| Compound | Symmetry | Case | Theory | Remark | Mean atomic volume [A^3/atom] | experimental value |
|---|---|---|---|---|---|---|
| In2GaNAs2 | P3m1 | at 4.5 gigapascals | r2SCAN+rVV10 | - | 21.0 | - |
| As4S4TeSe | Imm2 | -3% uniaxial deformation along [100] | LDA | doubtful: it relaxed to a cell whose proportions differ from the given one's by over 8% | 23.0 | - |
| MgHf2O5 | Cmcm | -0.8% uniaxial deformation along [010] | PBEsol | - | 13.0 | - |
| PbSnS3 | R3m | biaxial ε∥ = +1.6%, (0001) plane | rev-vdW-DF2 | - | 24.6 | - |
| Hg2ZnTe3 | Imm2 | +2% uniaxial strain along [010] | Stillinger-Weber (force field) | - | 32.0 | - |
| ordered Sn0.125Si0.875 | Pm | biaxial ε∥ = -0.5%, (001) plane | PBE | - | 21.9 | - |
| Be3Zn3S4Se2 | Cm | -0.5% uniaxial strain along [001] | PET-OMAD-S (machine-learned potential) | - | 17.5 | - |
| YScAl2O6 | P-3m1 | -2.4% biaxial strain in the (10-10) plane | CHGNet 0.3.0 (machine-learned potential) | - | 11.1 | - |
| w-indium mononitride | - | - | PBE | - | 16.1 | volume = 15.39 Å³/atom (diffraction) |
| Janus SnSSe | P3m1 | at 4 gigapascals | PBE+D3(BJ) | - | 21.9 | - |
| Mg2SnSiO6 | R3 | biaxial ε∥ = +0.75%, (10-10) plane | MACE-MPA-0+D3(BJ) (machine-learned potential) | - | 10.2 | - |
| CoNi2Si | Fm-3m | - | SevenNet-l3i5 (machine-learned potential) | - | 10.5 | - |
| Ti2Ag | I4/mmm | biaxial ε∥ = +2%, (001) plane | PET-OMat-S (machine-learned potential) | - | 17.6 | - |
| TaC | P63mc | - | PET-OMAD-S (machine-learned potential) | - | 13.8 | TaC (Fm-3m): volume = 11.04 Å³/atom (diffraction) |
| rutile SnO2 | P42/mnm | +1.5% uniaxial strain along [001] | revPBE | - | 13.3 | unstrained SnO2 (P42/mnm): volume = 11.97 Å³/atom (diffraction) |
| La3Sc2N5 | C2/m | at 6 gigapascals | PBEsol | - | 14.7 | - |
| ordered Sn0.25Si0.75 | P-4m2 | biaxial ε∥ = +1%, (110) plane | PBE | - | 24.2 | - |
| Pd2Pb | P6_3/mmc | - | PET-MAD-S 1.6 (machine-learned potential) | - | 19.0 | - |
| Fe5Ni3 | Cmmm | -1.2% biaxial strain in the (100) plane | SevenNet-l3i5 (machine-learned potential) | - | 11.2 | - |
| Au2CuSn3 | R-3c | - | PBEsol | - | 21.2 | - |
| ScFeSi3 | Cmmm | - | PBE | - | 15.5 | - |
| NbPI | P-6m2 | at 2 GPa | rev-vdW-DF2 | - | 22.0 | - |
| MoPb2 | P6_422 | -0.75% uniaxial deformation along [1-100] | PBE | - | 22.5 | - |
| rock-salt CaTe | Fm-3m | at 0.5 GPa | PW91 | - | 32.2 | CaTe (Fm-3m) at ambient pressure: volume = 31.93 Å³/atom (diffraction) |